First-principles data

crystal  space group  method  result  lab value
Cs5Au4F  I4  r²SCAN  volume 43.2 Å³ per atom  -
monoclinic VRh₂Ir₈  C2/m  r²SCAN  mean interband ε2 from 800 to 2500 nm 103  -
Ba2BS6  P21/c  r²SCAN+rVV10  elastic constant (C11) 52.9 GPa; elastic constant (C12) 19.8 GPa; elastic constant (C13) 18.1 GPa; elastic constant (C22) 59.3 GPa; elastic constant (C23) 22.0 GPa; elastic constant (C33) 55.7 GPa  -
monoclinic RbFeS₂  C2/c  r²SCAN+rVV10  mean electron effective mass 4.70 electron masses  -
orthorhombic Ba₄BiSbO₈  Cmmm  r²SCAN  nearest neighbours (Sb–O) 1.98 Å; nearest neighbours (Bi–O) 2.30 Å; nearest neighbours (Ba–O) 2.47 Å  -
triclinic NiSbF₅  P1̄  r²SCAN+U  largest spin moment within a sphere 1.74 μB  -
Hg2CrTa2S6  C2/m  r²SCAN+rVV10  site moments (Cr) 2.45 μB; site moments (Ta) -0.18 μB  -
orthorhombic WNi₃Pd₂  Cmmm  r²SCAN  net magnetic moment 0.00 μB per atom  -
monoclinic NaCrF₄  P2₁/c  r²SCAN+U  volume 12.4 Å³ per atom  volume = 12.66 Å³/atom (diffraction)
tetragonal Sr₂MgIn₄Al₃  P4̄m2  r²SCAN  interband ε2 (3 eV) 19; interband ε2 (5 eV) 3.8  -
NiIrPt6  I4/mmm  r²SCAN  field gradient Vzz (Ni) 0.95 ×10²¹ V/m²; field gradient's asymmetry (Ni) 0.00; quadrupole coupling size (Ni) 3.74 MHz; highest NQR line (Ni) 1.87 MHz  -
monoclinic HfTiC  C2/m  r²SCAN  reflectance (450 nm) 37 %; reflectance (550 nm) 44 %; reflectance (633 nm) 49 %; reflectance (650 nm) 49 %  -
orthorhombic LaAg₆Zn₆  Immm  r²SCAN  mean Bader basin volume (La) 21.8 Å³; mean Bader basin volume (Ag) 19.0 Å³; mean Bader basin volume (Zn) 14.5 Å³  -
orthorhombic CsGeH₃  Pnma  r²SCAN shifted to the HSE06 gap  refractive index at long wavelengths 1.83; electronic permittivity 3.36; refractive index at 589 nm 1.91; birefringence at long wavelengths 0.023; birefringence at 589 nm 0.025; Abbe number 14  -
triclinic CrVO₃  P1  r²SCAN+U  formation energy -2.44 eV per atom  -
KLaCdBr6  P-31c  r²SCAN+rVV10  band centre from the valence band top (filled shells, Cd 4d) -6.71 eV; electrons per atom (filled shells, Br 4p) 5.5; band centre from the valence band top (filled shells, Br 4p) -0.91 eV  -